Fe2Ga2S5 (P-3m1) by BEEF-vdW (remark: not the ground state) => average volume per atom 20.0 Å³ per atom
Pd3V2S8 (P-3m1) by rVV10 => average volume per atom 23.0 Å³ per atom
BiCsSSe (#160), biaxial ε∥ = -0.8%, (0001) plane by r²SCAN => average volume per atom 32.1 Å³ per atom
BiSr2I (#74) by r²SCAN => average volume per atom 40.5 Å³ per atom
CrTa2Te6 (#12) by rVV10 => average volume per atom 28.1 Å³ per atom
NbScSr2O6 (#225) by r²SCAN => average volume per atom 13.3 Å³ per atom
AgPt3 (#25) by WC => average volume per atom 15.5 Å³ per atom; vs experiment: AgPt3 (Pm-3m): volume 14.83 Å³/atom (diffraction)
Cu2NiTi (#216) by HSE06 => average volume per atom 12.5 Å³ per atom
MgSiO3 (P21/c), +3% biaxial strain in the (100) plane by r²SCAN+D3(BJ) => average volume per atom 10.8 Å³ per atom; vs experiment: unstrained MgSiO3 (Pbca): volume 10.42 Å³/atom (diffraction)
C18H10Cl2 (#2), at p = 2 GPa by rVV10 => average volume per atom 9.3 Å³ per atom; vs experiment: C18H10Cl2 (P-1) at ambient pressure: volume 10.80 Å³/atom (293 K, diffraction)
Co2Ag2TeO6 (#12) by r²SCAN => average volume per atom 13.8 Å³ per atom
Al3Zn3Ta2 (#47) by PBEsol => average volume per atom 15.0 Å³ per atom
Ru3WTi2Ta2 (#99) by rMS-RPBEl => average volume per atom 15.4 Å³ per atom
lithium lutetium fluoride (#88) by mBEEF => average volume per atom 11.5 Å³ per atom
SrMoW5S8 (P1) by r²SCAN => average volume per atom 19.4 Å³ per atom
Al11Ti5 (#99), uniaxially strained by +1.2% along [110] by PBEsol => average volume per atom 15.7 Å³ per atom